Simulation summary

When NbRuIrCo (Pmmm) is calculated with rMS-RPBEl, the volume is 13.7 Å3/atom. We ran MACE-MPA-0 (machine-learned potential) on ScLaZnIn (F-43m) and found that its volume is 25.1 Å3/atom. When HgCd2S2Te (P3m1) is calculated with HISS, the volume is 28.1 Å3/atom. When Mg3CdTeS3 (R3m) (ε_[11-20] = +0.5%, uniaxial) is calculated with r2SCAN meta-GGA, the volume is 25.8 Å3/atom. When In5P4Sb (Cm) (ε_[100] = +2%, uniaxial) is calculated with r2SCAN meta-GGA, the volume is 27.7 Å3/atom. When In3GaN4 (P3m1) is calculated with GFN1-xTB (tight binding), the volume is 16.1 Å3/atom. When V4NiZn (P4/mmm) is calculated with PET-OMat-S (machine-learned potential), the volume is 13.0 Å3/atom. When K2NaN9 (C2/m) is calculated with vdW-DF3-opt2, the volume is 17.3 Å3/atom. We ran B3PW91 on CsSbO2 (C2/c) and found that its volume is 25.2 Å3/atom. We ran r2SCAN meta-GGA on CoIrGe2 (Pmn2_1) and found that its volume is 14.5 Å3/atom. When Hg2GeTe4 (I-4) is calculated with vdW-DF3-opt2, the volume is 32.8 Å3/atom. When Nb4Ni4SiGe3 (I4mm) is calculated with r2SCAN meta-GGA, the volume is 14.1 Å3/atom. We ran CAM-B3LYP on coloradoite (HgTe) ((001) biaxial strain, ε = +1.2%) (remark: doubtful: the run may have ended in a false, metastable or unconverged electronic or spin state) and found that its volume is 35.7 Å3/atom. Experiment gives unstrained HgTe (F-43m) a volume of 33.85 Å³/atom (diffraction). We ran DFT (PBEsol) on SrAuH3 (R3m) and found that its volume is 13.5 Å3/atom. When ScCu2GaO4 (P-3m1) (P = 12 GPa) is calculated with DFT (PBEsol), the volume is 11.0 Å3/atom. We ran r2SCAN+SOC on Y2In2Se (R-3m) and found that its volume is 26.0 Å3/atom. When Sr2Ir2AlSi (P4mm) (-3% biaxial strain in the (001) plane) is calculated with vdW-DF-cx (remark: doubtful: it relaxed to a cell whose proportions differ from the given one's by over 8%), the volume is 22.2 Å3/atom. We ran r2SCAN meta-GGA on MnCaSe2 (R-3m) (remark: not the ground state) and found that its volume is 23.0 Å3/atom. We ran GFN1-xTB (tight binding) on fluorite-type NiSi2 ((111) biaxial strain, ε = +2.4%) and found that its volume is 15.3 Å3/atom. Experimentally, unstrained NiSi2 (Fm-3m) has a volume of 13.17 Å³/atom (diffraction). When Mg3GeO (Imma) is calculated with SG4 (remark: doubtful), the volume is 14.8 Å3/atom. When YCoF6 (R-3) is calculated with MACE-MPA-0 (machine-learned potential), the volume is 17.0 Å3/atom. We ran vdW-DF2 on KGaSnS4 (I-4) and found that its volume is 30.4 Å3/atom. We ran SG4 on NbVMn2 (Cmmm) and found that its volume is 12.7 Å3/atom. When MgSc3O (Pmmm) is calculated with DFT (PBEsol), the volume is 18.1 Å3/atom. We ran HSE06 hybrid DFT on PdSi (P4/nmm) and found that its volume is 14.1 Å3/atom. Experiment gives PdSi (Pnma) a volume of 14.65 Å³/atom (diffraction). We ran SG4 on KNa2Au3As2 (R-3m) and found that its volume is 23.5 Å3/atom. We ran B1WC on Rb2NaRhF6 (Fm-3m) and found that its volume is 15.1 Å3/atom. In the lab, Rb2NaRhF6 (Fm-3m) shows a volume of 15.31 Å³/atom (diffraction). We ran SevenNet-0 (machine-learned potential) on MgZrPtAg (F-43m) and found that its volume is 18.3 Å3/atom. We ran r2SCAN meta-GGA on NbMo5PtIr (Pmm2) and found that its volume is 15.7 Å3/atom. When SnGe2SSeTe (Cm) is calculated with DFT (PBEsol), the volume is 24.1 Å3/atom. We ran MS-PBEl on Al3AsSb2 (P3m1) (P = 1 GPa) and found that its volume is 27.3 Å3/atom. When ScAu4Zn3 (P4/mmm) is calculated with DFT (PBEsol), the volume is 16.2 Å3/atom.